First-principles data

| Compound | Space group | Case | Theory | Remark | Result | experiment |
|---|---|---|---|---|---|---|
| calcite (CaCO$_{3}$) | - | - | DFT-PBEsol | without LO-TO splitting | maximum zone-center phonon frequency (no LO-TO splitting) 1429 cm^-1 | CaCO3 (calcite, R-3c): highest zone-centre phonon = 1440 cm⁻¹ (powder, film, micro-Raman) |
| Ba$_{2}$LaTaO$_{6}$ | R$\bar{3}$ | - | DFT-PBEsol | - | cell volume per atom 16 A^3/atom | - |
| KRbSeBr6 | P4/nmm | - | DFT-PBE | - | configurational energy (I$\bar{4}$m2 ordering taken as zero) -0.551 meV/atom | - |
| CaTa$_{2}$O$_{6}$ | P4$_{2}$/mnm | - | HSE06@PBE | - | computed E$_{g}$ 4.5 eV | CaTa2O6 (phase not stated): band gap = 4.0 eV |
| Ga6AsSb5 | Cm | +0.5% biaxial strain in the (001) plane | DFT-r2SCAN | - | E$_{strain}$ 0.474 meV/atom; half-trace of the in-plane stress tensor (compression negative) 0.611 GPa | - |
| Ru2Co2NiSi10 | R3m | - | SCAN | - | computed E$_{g}$ 0.0 eV | - |
| LiPbTiH$_{6}$ | F$\bar{4}$3m | +2% biaxial strain in the (001) plane, other dimensions held | PET-OMat-S (machine-learned potential) | - | E$_{strain}$ 2.488 meV/atom; half-trace of the in-plane stress tensor (compression negative) 1.633 GPa | - |
| LiLaZrTiO$_{6}$ | P2/m | - | DFT-r2SCAN | doubtful | harmonic average of the effective mass of holes over crystal directions 1.620 m₀ | - |
| beta-Si$_{3}$N$_{4}$ | - | +1.6% biaxial strain in the (11-20) plane, other dimensions held | DFT-PBEsol | - | static ε$_{r}$ 8 | unstrained Si3N4 (β, P63/m): static permittivity = 7.9 (ceramic, 298 K) |
| SrTi$_{2}$SnO$_{6}$ | Fm$\bar{3}$m | - | MACE-MPA-0 (machine-learned potential) | - | cell volume per atom 12 A^3/atom | - |
| TaNbP2 | P4/mmm | - | DFT-PBE | - | mass per unit volume 8.570 g/cm^3; average distance from each atom to its closest neighbor 2.531 Å; lattice parameter a 3.580 Å; unit-cell edge length c 5.078 Å; ⟨d⟩ from the P site to its 6 NNs 2.534 Å | - |
| orthorhombic tridymite (SiO$_{2}$) | C222$_{1}$ | +2% biaxial strain in the (001) plane | PET-OMAD-S (machine-learned potential) | without LO-TO splitting | maximum zone-center phonon frequency (no LO-TO splitting) 1230 cm^-1 | unstrained SiO2 (rutile (stishovite), P42/mnm): highest zone-centre phonon = 967 cm⁻¹ (Raman scattering) |